{"compound": "Al5ScMg2Te5S6", "space_group": "R-3m, #166", "method": "HSE06+D3", "net magnetic moment μ [μ_B/atom]": 0.00}
{"compound": "MoW3Pt2Zn2S16", "space_group": "Cmm2, #35", "method": "r²SCAN+rVV10", "formation energy [eV/atom]": -0.48}
{"compound": "Ti6Hf2ScN9", "space_group": "P-31m, #162", "method": "r2SCAN meta-GGA", "formation energy [eV/atom]": -1.95}
{"compound": "V3NbC2 (211)", "space_group": "Imma, #74", "method": "r2SCAN meta-GGA", "surface energy [J m⁻²]": 2.70}
{"compound": "LaPt", "space_group": "I41/amd", "system": "elements: metals", "method": "r2SCAN meta-GGA", "remark": "another defect is cheaper", "lowest antisite pair formation energy [eV]": 5.46}
{"compound": "Ru2Ir2Si3As", "space_group": "P21/c", "system": "(100) surface", "method": "r2SCAN meta-GGA", "ΔE_ads of undissociated H2O at the r²SCAN level [eV]": -0.52}
{"compound": "Cu24Al7Sb", "space_group": "Amm2", "method": "r2SCAN meta-GGA", "shear modulus μ [GPa]": 43, "modulus of elasticity in tension [GPa]": 117}
{"compound": "BiSe (110)", "space_group": "Cmcm, #63", "method": "r²SCAN+D4", "surface energy [J m⁻²]": 0.24}
{"compound": "half-Heusler ScNiSb", "space_group": "F-43m", "method": "r2SCAN meta-GGA", "formation energy [eV/atom]": -0.99}
{"compound": "TcMo17S36", "space_group": "Amm2, #38", "method": "r²SCAN+rVV10", "B0 [GPa]": 57}
{"compound": "Ir2SbAsS2", "space_group": "P2_1, #4", "method": "HSE06 hybrid DFT", "calculated E_gap [eV]": 1.79}
{"compound": "SnZn2SiN4", "space_group": "Pmn2_1, #31", "method": "r2SCAN meta-GGA", "D_calc [g/cm^3]": 5.90, "energy relative to competing phases [meV per atom]": 21, "E_coh per atom [eV/atom]": 4.26}
{"compound": "Ga2RhMg", "space_group": "Fm-3m, #225", "method": "r2SCAN meta-GGA", "volume per atom [Å³/atom]": 14.9}
{"compound": "Cu2ThP2", "space_group": "P-3m1, #164", "method": "r2SCAN meta-GGA", "formation energy [eV/atom]": -0.88}
{"compound": "AlAg2BO4", "space_group": "I-4, #82", "method": "HSEsol", "net magnetic moment μ [μ_B/atom]": 0.00}
{"compound": "Cd3Te2Br2", "space_group": "P-4m2, #115", "system": "Se on the Br site (SeBr)", "method": "the study of a defect (r²SCAN+rVV10, against HSE06's band edges)", "defect formation energy for a midgap Fermi level, minimized over the allowed atomic chemical potentials [eV]": 0.83}
{"compound": "ReB2-type MnB2", "method": "r2SCAN meta-GGA", "largest atomic magnetic moment [Bohr magnetons]": 0.63, "volume magnetization μ0M [T]": 0.00, "magnitude of the spin polarisation P at the Fermi energy [%]": 0.00, "energy gain of the FM state over the most stable alternative spin configuration [meV per magnetic atom]": -12, "measured": "MnB2 (AlB2 type, P6/mmm): saturation moment per atom 0.0633 μB; MnB2 (P6/mmm): ordered moment 2.6 μB (for Mn, by neutron diffraction)"}
{"compound": "Bi2InRh2", "space_group": "P-3m1, #164", "method": "DFT (PBEsol)", "D_calc [g/cm^3]": 11.31, "energy relative to competing phases [meV per atom]": 105, "N(EF) [per eV per atom]": 0.51}
{"compound": "TlInP2", "space_group": "P-4m2", "method": "r²SCAN+rVV10", "B0 [GPa]": 63}
{"compound": "Ta5N6", "space_group": "C2/m, #12", "method": "r2SCAN meta-GGA", "formation energy [eV/atom]": -1.22}
{"compound": "Gd3H2C3O11", "space_group": "P3, #143", "method": "HSE06 hybrid DFT", "remark": "the magnetic order is undecided", "net magnetic moment μ [μ_B/atom]": 0.37}
{"compound": "TaHf9TlO21", "space_group": "P-1, #2", "method": "r2SCAN meta-GGA", "shear modulus μ [GPa]": 64, "modulus of elasticity in tension [GPa]": 166}
{"compound": "ZnH2O", "space_group": "P2_13, #198", "method": "r2SCAN meta-GGA", "D_calc [g/cm^3]": 3.71, "energy relative to competing phases [meV per atom]": 107, "E_coh per atom [eV/atom]": 2.96}
{"compound": "AlIn2Ni12Te2", "space_group": "I4mm, #107", "method": "r2SCAN meta-GGA", "B0 [GPa]": 143}